Within GGA-PBEsol, the (11-20) facet of InAlN$_{2}$ (indium aluminum nitride) [P3m1] (5.0 Å slab) is found to have a valence band maximum below the vacuum level of 5.19 eV.
The (001) facet of Pb$_{3}$Se$_{2}$Te [Immm] (13.2 Å slab) was studied in LAK, where its valence band maximum below the vacuum level equals 4.77 eV.
Within GGA-PBEsol, the (11-20) facet of CdZn$_{2}$SSe$_{2}$ [P3m1] (4.0 Å slab) is found to have a valence band maximum below the vacuum level of 5.85 eV.
Within GGA-PBE, the (11-20) facet of InGaO$_{3}$ (indium gallium oxide) [R3c] (7.9 Å slab) is found to have a valence band maximum below the vacuum level of 6.99 eV.
Within HSEsol, a sheet of FePTe3 is found to have a valence band maximum below the vacuum level of 5.82 eV.
The (100) facet of SnSiO$_{4}$ [Pmn2$_{1}$] (7.4 Å slab) was studied in GGA-PBE, where its valence band maximum below the vacuum level equals 6.20 eV.
The (11-20) surface of SnSiGe2 [P3m1] (4.2 Å film, hydrogen-capped) was studied in rev-vdW-DF2, where its valence band maximum below the vacuum level equals 5.54 eV.
Within HSE03, a sheet of ScSbSeTe2 [R3m] (2 layers) (remark: doubtful) is found to have a valence band maximum below the vacuum level of 4.64 eV.
A sheet of WMoS4 [Pmma] (1 layer) was studied in DFT-LDA, where its valence band maximum below the vacuum level equals 6.06 eV.
The (110) facet of MgZnO$_{2}$ (magnesium zinc oxide) [P4/mmm] (6.3 Å slab) was studied in GGA-PBEsol, where its valence band maximum below the vacuum level equals 4.41 eV.
Within DFT-LDA, the (001) facet of diamond cubic elemental silicon [Fd-3m] (H-terminated 5.4 Å slab) is found to have a valence band maximum below the vacuum level of 5.49 eV.
Experiment gives the (110) surface of CdTe (F-43m) an ionisation energy of 5.78 eV ((110) face). Within GGA-PBEsol, the (110) facet of zinc-blende cadmium(II) telluride (4.6 Å slab) is found to have a valence band maximum below the vacuum level of 5.36 eV.
A 2D sheet of In$_{2}$S$_{3}$ (diindium trisulfide) [R-3m] (number of layers: 3) was studied in DFT-LDA, where its valence band maximum below the vacuum level equals 6.67 eV.
Within DFT-LDA, the (010) surface of GeSi2N4 [P21/m] (6.0 Å film) is found to have a valence band maximum below the vacuum level of 6.30 eV.
Within GGA-PBE, the (11-20) surface of CdSiN2 [R3m] (4.8 Å film) is found to have a valence band maximum below the vacuum level of 5.12 eV.
Within HSE06@PBE, a sheet of MgPbO2 [P4mm] (2 layers) is found to have a valence band maximum below the vacuum level of 4.83 eV.
Within GGA-PBE, the (100) surface of Ga2AlP2Sb [I-4m2] (4.1 Å film) is found to have a valence band maximum below the vacuum level of 4.71 eV.
Measurements on the (110) surface of InSb (F-43m) find an ionisation energy of 4.77 eV (single crystal, (110) face, 300 K, p-type, 5e14 cm-3, photoelectric emission). Within GGA-PBE, the (110) facet of zinc-blende indium monoantimonide [F-43m] (11.5 Å slab) is found to have a valence band maximum below the vacuum level of 4.49 eV.
Within r²SCAN, the (11-20) surface of GaAlPAs [P3m1] (5.9 Å film) is found to have a valence band maximum below the vacuum level of 5.74 eV.
A 2D sheet of WSSe [R3m] (number of layers: 2) was studied in DFT-LDA (remark: doubtful), where its valence band maximum below the vacuum level equals 5.86 eV.
Within BLYP, the (10-10) facet of wurtzite copper monochloride [P6$_{3}$mc] (6.6 Å slab) is found to have a valence band maximum below the vacuum level of 5.04 eV.
A (11-20) film of YAlO3 (about 8 Å thick (on the ordered crystal's own axes)) was studied in GGA-PBE, where its valence band maximum below the vacuum level equals 6.44 eV.
The (110) facet of zircon-type hafnium(IV) silicate (7.0 Å slab) was studied in PBE0@PBE, where its valence band maximum below the vacuum level equals 9.53 eV.
The (11-20) facet of PbSnSTe [R3m] (4.3 Å slab) was studied in WC, where its valence band maximum below the vacuum level equals 4.66 eV.
Within GGA-PBEsol, the (11-20) facet of Y$_{2}$CoAgSb$_{2}$ (yttrium cobalt silver antimonide) [R3m] (4.6 Å slab) is found to have a valence band maximum below the vacuum level of 3.54 eV.
Experiment gives SiO2 (amorphous) an ionisation energy of 9.4 eV. Within GGA-PBEsol, the (0001) facet of alpha-quartz silicon(IV) oxide [P3$_{2}$21] (5.4 Å slab) is found to have a valence band maximum below the vacuum level of 8.27 eV.
Within GGA-PBEsol, a 2D sheet of MoSSe [P-3m1] (number of layers: 3) (remark: doubtful) is found to have a valence band maximum below the vacuum level of 4.54 eV.
The (010) facet of In$_{3}$Al$_{2}$GaP$_{3}$As$_{3}$ [Cm] (18.4 Å slab) was studied in PBE0@PBE, where its valence band maximum below the vacuum level equals 5.93 eV.
The (11-20) facet of Mg$_{4}$SiGe [R-3m] (4.5 Å slab) was studied in GGA-PBE, where its valence band maximum below the vacuum level equals 3.78 eV.
Within PBE0@PBE, the (11-20) facet of Al$_{2}$CS [R3m] (8.6 Å slab) is found to have a valence band maximum below the vacuum level of 5.54 eV.
Experimentally, GaSe (P-6m2) has an ionisation energy of 5.4 eV (ultraviolet photoemission in ultrahigh vacuum). Within HSE06@PBE, a 2D sheet of GaSe (gallium monoselenide) [P-6m2] (number of layers: 4) is found to have a valence band maximum below the vacuum level of 5.55 eV.
Within GGA-PBEsol, the (11-20) facet of Li$_{3}$As (trilithium arsenide) [P6/mmm] (6.8 Å slab) is found to have a valence band maximum below the vacuum level of 3.98 eV.